DFT results

β-ZnMoO4, Sn_Zn center, sublattice concentration 1/4
functional: TPSSh
calculated widest DOS gap near the Fermi level EF: 2.644 eV
measured: undoped ZnMoO4 (P2/c): band gap = 3.17 eV (powder, diffuse reflectance)

ordered RhIn0.2Al0.8 (space group P4/mmm), Tl_Al center (site 1 of 2), sublattice concentration 1/16
functional: DFT-r2SCAN
N(E) within ~0.4 eV of EF: 0.260 states/eV per atom

MoRh2Co (space group Pmm2)
functional: DFT-HSE06
N(E) within ~0.4 eV of EF: 0.571 states/eV per atom
spin polarization near EF: 3.26 %
largest local magnetic moment (spin contribution): 2.218 μB

YZr5Zn6 (space group Immm)
functional: DFT-PBEsol
bulk modulus K: 107 GPa

Sc4ZrN5 (space group Immm), (010) slab, 4.5-Å-thick slab
functional: DFT-r2SCAN
N(E) within ~0.2 eV of EF: 0.348 states/eV per atom

Cs2LiAgBr2Cl2 (space group Pmm2)
functional: N12
remark: doubtful: it includes the strain energy of another functional's geometry
ΔE_mix vs. P4mm Cs2LiAgBr4 and P4mm Cs2LiAgCl4: 10.95 meV atom⁻¹

AgSn5Sb4 (space group I4/mmm), (100) slab, 9.0-Å-thick slab
functional: DFT-r2SCAN
work function φ: 4.5 eV

Pd3Ge4 (space group R-3m)
functional: r2SCAN+rVV10
N(E) within ~0.4 eV of EF: 0.361 states/eV per atom